We ran HSE06+D3 on Lu2 Se4 Zn1 (space group Fd-3m) and found that its calculated electronic band gap is 1.05 eV.

When Cu3 K3 P2 (space group R-3m) is calculated with r2SCAN+rVV10, the calculated electronic band gap is 1.39 eV.

We ran HSE06 hybrid DFT on Ba1 Ga2 S6 Sn1 (space group P1) and found that its calculated electronic band gap is 3.35 eV.

When Ce2 Hf1 O6 (space group I4/mmm) is calculated with HSE06 hybrid DFT, the calculated electronic band gap is 3.53 eV.

We ran HSE06 hybrid DFT on PbC2O4 (space group P-1) and found that its calculated electronic band gap is 4.15 eV.

We ran DFT (PBE) on Ir3 Si4 Sn3 (space group Im-3m) and found that its calculated electronic band gap is 0.00 eV.

We ran HSE06 hybrid DFT on Cu1 I1 Mn1 S1 (space group Cc) and found that its calculated electronic band gap is 2.97 eV.

When LiAg2NbSe4 (space group P-42m) is calculated with HSE06 hybrid DFT, the calculated electronic band gap is 1.95 eV.

We ran r2SCAN+U on Cr1 Li1 Mn2 O6 (space group R3) and found that its calculated electronic band gap is 1.57 eV.

We ran HSE06 hybrid DFT on Hf3 N3 O4 Ta1 (space group R3m) and found that its calculated electronic band gap is 4.30 eV.

We ran HSE06 hybrid DFT on Ba1 Hf1 N2 (space group P4/nmm) and found that its calculated electronic band gap is 2.34 eV. In the lab, it shows a band gap of 2.17 eV (polycrystal, optical absorption edge).

We ran HSE06 hybrid DFT on RaCu2S2 (space group I4/mmm) and found that its calculated electronic band gap is 1.67 eV.